Calculated properties

crystal	space group	measured	theory	result
Al1 Hg1 Ir1 Ti1	F$\bar{4}$3m, no. 216	-	DFT-r2SCAN	density 12.08 g/cm³; mean distance to the nearest neighbour 2.754 Å; lattice constant a 6.359 Å; mean distance from the Hg site to its 8 nearest neighbours 2.754 Å
Mg6Bi2N	Fm-3m	-	DFT-r2SCAN	density 5.212 g/cm³; mean distance to the nearest neighbour 2.410 Å; lattice constant a 9.030 Å; mean distance from the Bi site to its 12 nearest neighbours 3.193 Å
alpha-PbO2-type SnO$_{2}$	-	a = 4.714, b = 5.727, c = 5.214 Å (powder, X-ray diffraction, on the paper's own axes); SnO2 (phase not stated): density 6950 kg/m³, or 6.95 g/cm³ (tetragonal)	DFT-r2SCAN	density 7.032 g/cm³; mean distance to the nearest neighbour 2.035 Å; lattice constant a 4.732 Å; lattice constant b 5.743 Å; lattice constant c 5.238 Å; mean distance from the Sn site to its 6 nearest neighbours 2.069 Å
Ge1 Mg1 O3	R32, no. 155	Ge1 Mg1 O3 (ilmenite, R-3): density 4.97 g/cm³	DFT-r2SCAN	density 5.015 g/cm³; mean distance to the nearest neighbour 1.924 Å; lattice constant a 4.992 Å; lattice constant c 13.34 Å; mean distance from the Ge site to its 6 nearest neighbours 1.918 Å
BaPdAu2	R-3m	-	DFT-r2SCAN	density 10.34 g/cm³; mean distance to the nearest neighbour 2.861 Å; lattice constant a 4.672 Å; lattice constant c 16.25 Å; mean distance from the Au site to its 10 nearest neighbours 3.053 Å
Pb1 Pt4	I4/m, no. 87	-	DFT-r2SCAN	density 19.49 g/cm³; mean distance to the nearest neighbour 2.772 Å; lattice constant a 6.358 Å; lattice constant c 4.162 Å; mean distance from the Pb site to its 12 nearest neighbours 2.893 Å
HgInPSe	R3m	-	DFT-r2SCAN	density 6.438 g/cm³; mean distance to the nearest neighbour 2.538 Å; lattice constant a 4.237 Å; lattice constant c 21.17 Å; mean distance from the P site to its 4 nearest neighbours 2.542 Å
Mo4C2SiGe	P-6m2	-	DFT-r2SCAN	density 8.092 g/cm³; mean distance to the nearest neighbour 2.257 Å; lattice constant a 3.122 Å; lattice constant c 12.37 Å; mean distance from the Mo site to its 3 nearest neighbours 2.129 Å